| Formula | Space group | Method | Atomic volume [Å³ per atom] | observed |
|---|---|---|---|---|
| Cu2Ag3Zn7 | P2/m, no. 10 | r2SCAN meta-GGA | 14.8 | - |
| CsGd2Cu3S5 | Cmcm, no. 63 | r2SCAN meta-GGA | 21.7 | - |
| Y8P3SeS4 | R-3m, no. 166 | r2SCAN meta-GGA | 22.2 | - |
| V4CrRu3 | Pmmm, no. 47 | r2SCAN meta-GGA | 13.2 | - |
| Ba2AsAt | R-3m | r2SCAN+rVV10 | 42.5 | - |
| K3Ca2RuO6 | C2/m, no. 12 | r2SCAN meta-GGA | 14.6 | - |
| CsBS3O11 | P21/c, no. 14 | r2SCAN meta-GGA | 15.4 | - |
| MgPt5Te | P4/mmm, no. 123 | r2SCAN meta-GGA | 17.1 | - |
| PdAsO4 | Pnc2, no. 30 | r2SCAN meta-GGA | 10.1 | - |
| LaMgCuAu | F-43m, no. 216 | r2SCAN meta-GGA | 21.8 | - |
| Ca11MgSb9 | Iba2 | r2SCAN+rVV10 | 29.3 | - |
| B2 LaAg | - | r2SCAN meta-GGA | 27.8 | volume 26.58 Å³/atom (diffraction) |